Calculated properties

Crystal & Symmetry & System & measured & Functional & Remark & Result \\
\hline
ordered Sc$_{0.6}$In$_{0.4}$N & #12 & neutral native nitrogen interstitial (N$_{i}$), 30-atom cell, from the pure elements & - & DFT-PBEsol & - & E$_{f}$ 3.15 eV \\
FeB-type TiSi & - & (001) face, 9.9 Å film & - & DFT-PBE & doubtful: it includes the strain energy of another functional's geometry & surface energy γ 2.40 J m⁻² \\
RuCoPdNiSi8 & Cm & - & - & MACE-MPA-0 (machine-learned potential) & - & bulk modulus B$_{0}$ 160 GPa \\
Ta$_{4}$N$_{5}$ & #87 & - & a = 6.835, c = 4.272 Å & DFT-PBEsol & - & cell parameter a 6.826 Å; unit-cell parameter c 4.253 Å \\
TiCu$_{2}$Al & #99 & (110) face, 4.1 Å film & - & DFT-r2SCAN & - & density of states within about 0.2 eV of the Fermi energy 0.714 states/eV per atom \\
NbNO & #109 & (110) face, 7.0 Å film & - & HSE06@PBE & - & E$_{vac}$ − E$_{VBM}$ 7.14 eV \\
Ge$_{3}$N$_{4}$ & #220 & carbon replacing nitrogen (C$_{N}$), 6.25% C & - & DFT-PBE & - & total magnetic moment per cell 1 μ_B; maximum spin magnetic moment on a single atom 0.365 μ_B \\
LiZr$_{2}$Sb$_{3}$ & #115 & - & - & DFT (LDA) & - & density of states within about 0.4 eV of the Fermi energy 0.527 states/eV per atom \\
Au2O3 & Fdd2 & - & - & r2SCAN+D4 & - & theoretical E$_{gap}$ 1.22 eV \\
CoNiSi$_{4}$ & #12 & (100) face, 6.2 Å film & - & DFT (LDA) & doubtful & density of states within about 0.2 eV of the Fermi energy 0.245 states/eV per atom \\
hexagonal CuS & - & - & - & DFT-PBEsol & - & density of states within about 0.4 eV of the Fermi energy 0.307 states/eV per atom \\
wurtzite InN & - & (10$\bar{1}$0) face, 9.1 Å film & - & DFT (LDA) & - & E$_{vac}$ − E$_{VBM}$ 5.39 eV \\
monoclinic GaAlO3 & C2/m & - & GaAlO3 (alloy, R-3c): band gap 6.45 eV (film, XPS energy-loss onset) & DFT (LDA) & - & theoretical widest band gap in the vicinity of the Fermi level 3.220 eV; theoretical HOMO-LUMO energy gap ΔE$_{HL}$ 3.220 eV \\
WMo$_{3}$S$_{2}$Te$_{6}$ & #187 & iodine replacing sulfur (I$_{S}$), 1 in 6 & - & DFT-PBE & doubtful: it includes the strain energy of another functional's geometry & substitution energy 1.30 eV \\
ZrGeO$_{4}$ & #22 & fluorine replacing oxygen (F$_{O}$) (3-fold site), under +1.5% of biaxial strain in the (110) plane (on the ordered crystal's own axes), 1 in 20 & - & SevenNet-0 (machine-learned potential) & - & substitution energy -0.88 eV \\
WMoTe4 & Pmma & sheet, 2 layers & - & DFT (LDA) & - & E$_{vac}$ − E$_{VBM}$ 4.96 eV \\
Bi$_{2}$Sb$_{4}$Se$_{6}$Te$_{3}$ & #12 & 2D sheet, 1 layer & - & PBE+D3 & - & theoretical E$_{gap}$ 0.79 eV \\
HfZrO$_{3}$Te & - & neutral zirconium-site vacancy (V$_{Zr}$) in a sheet, 24-atom cell & - & DFT-PBEsol & - & theoretical HOMO-LUMO energy gap ΔE$_{HL}$ 0.000 eV; theoretical widest band gap in the vicinity of the Fermi level 0.227 eV \\
GeAsSe & Pnna & sheet, 1 layer & - & HSE06@PBE & - & E$_{vac}$ − E$_{VBM}$ 6.19 eV \\
D03 Fe$_{3}$Si & - & neutral iron antisite on the silicon site (Fe$_{Si}$), 32-atom cell & - & DFT (LDA) & - & density of states within about 0.4 eV of the Fermi energy 1.002 states/eV per atom; DOS spin polarization near E$_{F}$ 25.77 %; total magnetic moment per cell 35.1 μ_B; maximum spin magnetic moment on a single atom 2.248 μ_B \\
Be4Te3Se & P-43m & - & - & PBE0@PBE & - & theoretical E$_{gap}$ 3.25 eV \\
BP & - & (110) surface slab, about 10 Å thick, with As for the outermost P & - & DFT-PBEsol & - & electron affinity 4.80 eV \\
Zr4CrN5 & Immm & - & - & DFT (LDA) & doubtful: the run may have ended in a false, metastable or unconverged electronic or spin state & density of states within about 0.4 eV of the Fermi energy 0.615 states/eV per atom; maximum spin magnetic moment on a single atom 0.000 μ_B \\
NbMoSe$_{2}$Te$_{2}$ & #187 & antimony replacing niobium (Sb$_{Nb}$), 1 in 4 & - & rVV10 & - & substitution energy 3.00 eV \\